Calculated properties

* MgZn₂Si₃N₆ (P31m, trigonal): PBEsol (remark: doubtful: it includes the strain energy of another functional's geometry) energy of mixing from ZnSiN2 and MgSiN2 in the P3m1 structure -7.826 meV/atom
* hexagonal diamond Si, (101̄0) surface, 16.6 Å film, hydrogen-capped: HSEsol calculated smallest direct gap 1.212 eV [experiment: bulk Si (Fd-3m): smallest direct gap = 3.48 eV]
* sanmartinite (ZnWO₄), (010) surface, 11.6 Å film: HSE06@PBE calculated band gap 4.83 eV
* YScSi₂O₇ (C2, monoclinic), substitutional gallium impurity at the silicon site (Ga_Si), 1 in 6: r²SCAN+D3(BJ) net spin moment of the cell 1 μB, largest spin moment on one atom 0.607 μB
* WRuN (P4/nmm), (100) surface, 7.0 Å film: PBEsol surface energy 3.05 J/m2
* ZrTiPt₂Si₂ (Pmn2₁, orthorhombic): PBE (remark: without LO-TO splitting) highest zone-center phonon 407 cm-1
* Tl₃Al₃Se₅Te (Cm, monoclinic): PBE+D3(BJ) electron effective mass 0.11 m_e
* TiWC2 (R-3m), (11-20) surface, 6.0 Å film: PET-OMat-S (machine-learned potential) surface energy 2.65 J/m2
* ScHO₂ (Cmc2₁, orthorhombic), two-dimensional (2D) nanosheet, 1 layer: HSE06 calculated smallest direct gap 5.265 eV
* o-HfO₂ (Pca2₁, orthorhombic), (100) surface, 5.2 Å film: PBEsol mean distance to the nearest neighbour 2.000 Å, distance between the film's outermost nuclei 4.502 Å, shortest distance between two atoms 1.996 Å
* 4H-ZnS (P63mc), (11-20) surface, 5.8 Å film: PBE ionization potential 6.19 eV [experiment: ZnS (phase not stated): ionisation energy = 7.5 eV]
* TiVGe4 (F222): SevenNet-l3i5 (machine-learned potential) (remark: without LO-TO splitting) highest zone-center phonon 329 cm-1
* HfSn2GeO8 (Pm), neutral Sn vacancy (site 1 of 2), 24-atom cell: PBE largest spin moment on one atom 0.637 μB
* WMoGe2Si2 (P4mm): PET-OMAD-S (machine-learned potential) shear modulus (Hill average) 147.3 GPa, Young's modulus (Hill average) 352.2 GPa, elastic constant C11 351.2 GPa, elastic constant C12 113.9 GPa, elastic constant C13 94.19 GPa, elastic constant C33 430.9 GPa
* fcc Au: LDA (remark: doubtful) density of states within about 0.4 eV of the Fermi level 0.278 states/eV per atom
* HfZrO₄ (Pc, monoclinic): HSE06 calculated widest gap near the Fermi level 5.574 eV, calculated gap between filled and empty levels 5.574 eV
* LaOI (P4/nmm), sheet, 1 layer: HSE06@PBE calculated band gap 5.38 eV [experiment: bulk LaOI (P4/nmm): optical gap = 4.82 eV (powder, diffuse reflectance edge)]
* AuCdSn2, (10-10) film, about 12 Å thick (on the ordered crystal's own axes), with Ge for the outermost Sn: PW91 work function 4.30 eV
* K₂O₆BrCl (R3m, rhombohedral): LDA transverse speed of sound in a polycrystal 2.335 km/s, elastic Debye temperature 312.6 K
* Al₅InN₆ (C2/m, monoclinic): PET-OMAD-S (machine-learned potential) volume 9.0 Å³/atom
* B₄P₃N (Pm3̄m, cubic): GFN1-xTB (tight binding) calculated band gap 0.00 eV
* BiSb3Se2Te4 (Pm), sheet, 1 layer: PBEsol+D3 (remark: doubtful: it includes the strain energy of another functional's geometry) formation energy -0.14 eV/atom
* CaF₂ (I4/mmm, tetragonal), neutral interstitial fluorine (Fᵢ), under +1.5% of biaxial strain in the (001) plane, 24-atom cell: PBEsol largest shift of a host atom 0.086 Å
* Bi₂Te₃ (R3̄m, rhombohedral), two-dimensional (2D) nanosheet, 3 layers: PBE+D3 electron affinity 4.46 eV [experiment: Bi2Te3 (R-3m): electron affinity = 5.2 eV]
* In₃GaSb₄ (P4̄3m, cubic): PBEsol+D3(BJ)+SOC (remark: doubtful: it includes the strain energy of another functional's geometry) formation energy 0.00 eV/atom
* V₂NbC₃ (P3̄m1, trigonal): r2SCAN volume 9.7 Å³/atom
* zinc-blende AlAs (F-43m), (110) surface, 8.1 Å film: PBEsol+D3 electron affinity 4.18 eV [experiment: AlAs (zincblende, F-43m): electron affinity = 3.5 eV (298 K)]
* RhPb₂ (I4/mcm, tetragonal), (101) surface, 8.8 Å film: PBEsol surface energy 0.70 J/m2
* ilmenite MgTiO₃, (112̄0) surface, 5.1 Å film: PBEsol ionization potential 6.84 eV
* brookite TiO₂ (Pbca, orthorhombic), (010) surface, 9.2 Å film: PBE (remark: doubtful: it includes the strain energy of another functional's geometry) surface energy 0.89 J/m2 [experiment: TiO2 (brookite, Pbca): mean surface energy = 1 J/m² (calorimetry)]
* α-PbO2-type SnO₂: PBEsol calculated smallest direct gap 1.219 eV [experiment: SnO2 (Pbcn): band gap = 3.74 eV (film, optical transmission)]
* Sn₂AsI (R3̄m, rhombohedral), (112̄0) surface, 6.4 Å film: RPBE density of states within about 0.2 eV of the Fermi level 0.340 states/eV per atom